Computed values

When triclinic Co₄Pt₆Ni₂CuAu₃ (space group P1) is calculated with EAM (force field), the V/N is 13 Å³ per atom.
We ran PBEsol on monoclinic Cd₅ZnO₆ (space group C2/m) and found that its V/N is 12 Å³ per atom.
When orthorhombic ZnIn₂Se₂S₂ (space group Cmm2) is calculated with vdW-DF, the V/N is 28 Å³ per atom.
When monoclinic Mg₂AlGaTe₂Se₃ (space group C2/m) is calculated with PET-OMAD-S+D3(BJ) (machine-learned potential), the V/N is 24 Å³ per atom.
When cubic Pd₂AuZn (space group Fm3̄m) is calculated with PET-OMat-S (machine-learned potential), the V/N is 16 Å³ per atom.
When CrRh5 (space group Cmmm) is calculated with r2SCAN, the V/N is 14 Å³ per atom.
When hexagonal ZrTi₂N₃ (space group P6̄2c) is calculated with PBEsol, the V/N is 11 Å³ per atom.
When monoclinic ScBi₂S₄Cl (space group C2/m) is calculated with r2SCAN, the V/N is 24 Å³ per atom.
When orthorhombic Ti₃W (space group Cmcm) is calculated with PET-OMat-S (machine-learned potential), the V/N is 17 Å³ per atom.
We ran PBEsol on orthorhombic ordered In₀.₂Ga₀.₈As₀.₈Sb₀.₂ (space group Imm2) and found that its V/N is 25 Å³ per atom.
When orthorhombic EuAuZn₂Ge (space group Fmm2) is calculated with r2SCAN, the V/N is 20 Å³ per atom.
We ran PBEsol on hexagonal NbIr₃ (space group P6₃/mmc) and found that its V/N is 15 Å³ per atom. When NbIr3 (Pm-3m) is measured, the volume is 14.75 Å³/atom (diffraction).
We ran r2SCAN on triclinic VWO₅ (space group P1) and found that its V/N is 13 Å³ per atom.
We ran r2SCAN on trigonal Ca₂H₃Cl (space group P3̄m1) and found that its V/N is 14 Å³ per atom.
When monoclinic Cd₄Zn₂S₃Te₃ (space group Cm) is calculated with PET-OMAD-S (machine-learned potential), the V/N is 27 Å³ per atom.
When Ba6HfO8 (space group Fm-3m) is calculated with r2SCAN, the V/N is 21 Å³ per atom.
We ran HISS on orthorhombic ordered BaRuAs₀.₅P₀.₅ (space group Imma) and found that its V/N is 28 Å³ per atom.
When tetragonal Co₃PdNi₂ (space group P4/mmm) is calculated with PBEsol, the V/N is 11 Å³ per atom.
We ran HISS on monoclinic CdSbTe₂Cl (space group C2/m) and found that its V/N is 32 Å³ per atom.
When trigonal Pd₂PtF₉ (space group P321) is calculated with PBEsol, the V/N is 16 Å³ per atom.
We ran MACE-MPA-0 (machine-learned potential) on monoclinic InGa₃Al₂P₆ (space group C2) and found that its V/N is 22 Å³ per atom.
We ran PBEsol on rhombohedral La₈Co₃Pd (space group R3̄m) and found that its V/N is 28 Å³ per atom.
When trigonal YCu₂As₂ (space group P3̄m1) is calculated with r2SCAN, the V/N is 19 Å³ per atom.
We ran MACE-MPA-0 (machine-learned potential) on Sc2TiNbGe2 (space group P-4m2) and found that its V/N is 19 Å³ per atom.
We ran HSE06 on hexagonal RuPb₈ (space group P6̄2m) and found that its V/N is 28 Å³ per atom.
We ran HSE06 on hexagonal CaPt₃Al₂ (space group P6/mmm) and found that its V/N is 18 Å³ per atom.
We ran PBEsol on orthorhombic LiIn₂BiSeS (space group Imm2) and found that its V/N is 28 Å³ per atom.
When monoclinic ordered Y₂Te₀.₅S₀.₅Se₂ (space group Cm) is calculated with PBEsol, the V/N is 28 Å³ per atom.
We ran PBEsol on YScNb3C4 (space group Cm) and found that its V/N is 13 Å³ per atom.
When monoclinic ordered Cs₀.₅K₀.₅HfTe₂ (space group Pm) is calculated with HISS, the V/N is 33 Å³ per atom.
When tetragonal ordered FeS₀.₅Te₀.₁₂₅Se₀.₃₇₅ (space group I4mm) is calculated with r2SCAN+D3(BJ), the V/N is 17 Å³ per atom.
We ran PET-OMAD-S+D3(BJ) (machine-learned potential) on monoclinic ordered W₀.₆Mo₀.₄S₂ (space group Cm) and found that its V/N is 16 Å³ per atom.